Calculated properties

Within r2SCAN+DMFT at 600 K with a fixed double counting, Ti3FeAs2 in P21/m (double counting: fixed, bands: r2scan, kelvin: 600) is found to have a magnetic-ion PDOS normalized to the total DOS at the poorer DMFT gap edge (0 when the gap is absent or determined by a wide band) of 0.00 %.
CaMgF4 in C2/c was studied in AFQMC on cohesion (with the RPA's size correction), where its cohesive energy from auxiliary-field quantum Monte Carlo equals 5.154 eV/atom and its correlation fraction of the cohesive energy (E_coh^corr/E_coh) equals 23 %.
Sr4LaO(BO3)3 (010) in Cm was studied in r2SCAN (remark: perhaps lowered by a distortion), where its surface energy per unit area equals 1.89 J m⁻².
ScGaO3 in C2/m was studied in r2SCAN, where its density equals 4.59 g/cc, its energy relative to competing phases equals 0 meV atom⁻¹ and its cohesive energy equals 6.05 eV/atom.
Within r2SCAN, the (10-11) surface of NiAs-type MnSb in P63/mmc is found to have a surface energy per unit area of 0.79 J m⁻².
Ag2HgGeTeSe3 (001) in Cm was studied in r2SCAN, where its surface energy per unit area equals 0.23 J m⁻².
BaGa2Te4 in P4/nbm was studied in HSE06, where its calculated minimum direct band gap equals 1.15 eV and its bandgap calculated with spin–orbit coupling (SOC) equals 0.89 eV.
Within HSE06, calcite-type aluminum orthoborate is found to have a calculated minimum direct band gap of 8.05 eV.
CaNi2SnAs in I4mm was studied in r2SCAN, where its density equals 6.42 g/cc, its energy relative to competing phases equals 92 meV atom⁻¹, its cohesive energy equals 4.05 eV/atom and its density of states at the Fermi level equals 0.60 per eV per atom.
Within r2SCAN, Ni4Rh in I4/mmm is found to have a shear elastic modulus of 110 GPa and a Young's modulus E of 285 GPa.
The (212) surface of MnIn3 in P42/mnm was studied in r2SCAN, where its surface energy per unit area equals 0.67 J m⁻².
Within r2SCAN, BaIn4 in I4/mmm is found to have a heat of formation of -0.51 eV/atom.
MnSn2O6 in P42/mnm was studied in HSE06, where its calculated bandgap equals 2.48 eV.
Sn2Te3 in R-3m was studied in optB86b-vdW, where its density equals 6.53 g/cc, its energy relative to competing phases equals 30 meV atom⁻¹ and its density of states at the Fermi level equals 0.49 per eV per atom.
SmVSb3 in Pbcm was studied in PBEsol, where its compression modulus equals 81 GPa.
Within the RPA on the volume (on PBEsol's orbitals), cubic NaWO3 is found to have a volume in the random-phase approximation of 11.69 Å³/atom. In experiments on it, the volume is 11.50 Å³/atom (diffraction).
Within r2SCAN, β-Cu2V2O7 in C2/c is found to have a heat of formation of -1.89 eV/atom.
ordered AgI1.5Cl0.5 in P-1 was studied in r2SCAN+rVV10, where its heat of formation equals -0.29 eV/atom.
KFe2S3 in Cmcm was studied in r2SCAN, where its compression modulus equals 21 GPa.
CoIn2 in Fm-3m was studied in PBEsol, where its magnetization M equals 0.00 μ_B/atom.
CaBeAsF in P4/nmm was studied in the RPA on formation and cohesion (on r2SCAN's orbitals) (remark: from grey As), where its compound formation energy from RPA total energies equals -2.04 eV/atom.
SrPdSb in Pnma was studied in r2SCAN+rVV10, where its density equals 7.12 g/cc, its energy relative to competing phases equals 11 meV atom⁻¹, its cohesive energy equals 4.03 eV/atom and its density of states at the Fermi level equals 0.51 per eV per atom.
zincblende magnesium selenide in F-43m was studied in DD-RSH-CAM with spin-orbit coupling, where its calculated bandgap difference (lowest direct − fundamental, DD-RSH-CAM) equals 0.00 eV.
NiGaO3 in P-1 was studied in r2SCAN+U, where its magnetization M equals 0.00 μ_B/atom.